DFT results

Ti5C2N3 in R-3m, No. 166 by GFN1-xTB (tight binding) → bulk modulus 247 GPa
InPS4 in I-4, No. 82 by PET-OMAD-S (machine-learned potential) → bulk modulus 19 GPa
Al5P3As2 in Imm2, No. 44 by DFT (PBEsol) → bulk modulus 81 GPa
TiTaRuCo in Pmmm, No. 47 by DFT (PBEsol) → bulk modulus 227 GPa
β-indium monoselenide by PBE+D3(BJ) → bulk modulus 28 GPa [measured: InSe (3-layer polytype, R3m): bulk modulus 35 GPa (ultrasonic measurement)]
geikielite (MgTiO3) in R-3 by rigid-ion Morse (force field) → bulk modulus 165 GPa [measured: bulk modulus 161 GPa (single crystal, high-pressure single-crystal X-ray diffraction)]
LaTi2SbO6 in Cm, No. 8 by SevenNet-l3i5 (machine-learned potential) → bulk modulus 81 GPa
wurtzite cadmium oxide in P63mc, No. 186 by DFT (PBEsol) → bulk modulus 104 GPa [measured: CdO (monteponite, Fm-3m): bulk modulus 148 GPa (298 K, isothermal, K' fixed at 4)]
scandium aluminate in P4/mbm, No. 127 by rigid-ion Morse (force field) → bulk modulus 189 GPa [measured: ScAlO3 (GdFeO3-type perovskite, Pnma): bulk modulus 218 GPa (isothermal, from high-pressure compression)]
Fe2PtNi in R3m, No. 160 by EAM (force field) → bulk modulus 151 GPa
Sc2Ge2Te5 in P-3m1, No. 164 by DFT-LDA → bulk modulus 41 GPa
Zn4GeSiO8 in I-4, No. 82 by MACE-MPA-0+D3(BJ) (machine-learned potential) → bulk modulus 125 GPa